First-principles data

Rb2RuCl4Br2 (I4/mmm, No. 139) by r2SCAN (remark: doubtful: the run may have ended in a false, metastable or unconverged electronic or spin state) → density of states N(E) averaged over approximately E_F ± 0.2 eV 0.476 states/eV per atom, spin polarisation in the vicinity of the Fermi level -100 %
KLaCdF6 (P-6) by HSE06 → unit cell dimension a 6.277 Å, c lattice constant 3.776 Å, ρ 5.213 g/cc, avg. NN distance r_NN 2.394 Å, average distance between K and its 3 nearest neighbours 2.503 Å
zincblende zinc selenide, Ni incorporated on the Zn sublattice, 25% Ni doping by PBEsol (remark: doubtful: the moment doesn't fit the electron count, so bands are partly filled on this k-mesh) → total spin magnetic moment of the cell 1.76 μB, largest local magnetic moment (spin contribution) 1.043 μB
Rb2ThSnS4 (P2/m, No. 10) by HSE03 → calculated largest gap near E_F 1.856 eV, calculated HOMO-LUMO gap 1.856 eV
face-centered tetragonal indium by vdW-DF-C09 → density of states N(E) averaged over approximately E_F ± 0.4 eV 0.408 states/eV per atom
Ti3WCo2 (101) (P4/mmm, No. 123), d_slab = 11.5 Å by r2SCAN → calculated VBM–CBM gap 0.0 eV
tetradymite-type Bi2Te2Se (R-3m, No. 166), Na incorporated on the Bi sublattice, on 1 of 14 sublattice sites by DD-RSH-CAM → calculated largest gap near E_F 0.610 eV, calculated HOMO-LUMO gap 0.000 eV; vs experiment: undoped Bi2Te2Se (kawazulite, rhombohedral tetradymite-type, R-3m): band gap 0.3 eV (single crystal, 295 K, infrared reflectance with Kramers-Kronig analysis)
NbWSi3C5 (P3m1), V substituting for Nb, 1 in 4 by BLYP → density of states N(E) averaged over approximately E_F ± 0.4 eV 0.323 states/eV per atom
SrGe2O5 (P-1, No. 2) by PBEsol → electron band mass 0.33 m_0
Nb4ZnC2P (P-6m2, No. 187), Au incorporated on the Zn sublattice, on 1 of 4 sublattice sites by optB88-vdW → density of states N(E) averaged over approximately E_F ± 0.4 eV 0.338 states/eV per atom
arsenic trioxide (C2, No. 5), Ge incorporated on the As sublattice, on 1 of 12 sublattice sites by r²SCAN+rVV10 → calculated largest gap near E_F 2.298 eV, calculated HOMO-LUMO gap 1.202 eV; vs experiment: undoped As2O3 (phase not stated): band gap 4.0 eV (approximate value)
Pb3SSe2 (P21/m, No. 11), neutral Se monovacancy (site 1 of 2), 24-atom supercell by TASK → calculated largest gap near E_F 0.785 eV, calculated HOMO-LUMO gap 0.785 eV